{"formula": "cubic Y2O3", "experimental value": "density 5.01 g/cm³ (theoretical density), cohesive energy 7.21 eV per atom (with the zero-point motion left in, extrapolated to 0 K, from enthalpies of formation and atomisation)", "xc": "r²SCAN", "ρ [g/cm^3]": 5.02, "signed distance to the hull of all other phases (positive above) [meV/atom]": -550, "crystal binding energy relative to isolated atoms [eV/atom]": 7.22}
{"formula": "Nd8Ni4O17", "sg": "I4_1/amd", "xc": "r²SCAN+U", "remark": "4f moments left out; the magnetic order is undecided", "magnetization M [Bohr magnetons per atom]": 0.21}
{"formula": "Ta4VO5(AsO4)5", "sg": "P4/n", "xc": "r²SCAN+D4", "ΔE_f [eV/atom]": -2.18}
{"formula": "Sr2Gd5As3Te4", "sg": "I4/mmm", "xc": "r²SCAN", "ρ [g/cm^3]": 6.71, "signed distance to the hull of all other phases (positive above) [meV/atom]": 104, "crystal binding energy relative to isolated atoms [eV/atom]": 4.68, "N(E_F) [per eV per atom]": 0.25}
{"formula": "Ru4Ir6Sb11Te9", "sg": "P1", "xc": "r²SCAN", "ΔE_f [eV/atom]": -0.37}
{"formula": "Al4Sb2Te3", "sg": "Imm2", "case": "(110) face", "xc": "r²SCAN+rVV10", "ionization potential (semilocal DFT) [eV]": 5.05, "electron affinity at the semilocal level [eV]": 3.84}
{"formula": "Ta4GeC3", "sg": "R-3m", "xc": "r²SCAN", "cell volume per atom [Å3/atom]": 12.6}
{"formula": "Mg7Cd8SnSi16P32", "sg": "P2", "xc": "r²SCANh", "calculated SOC-corrected band gap [eV]": 0.87, "ρ [g/cm^3]": 3.24, "signed distance to the hull of all other phases (positive above) [meV/atom]": 22}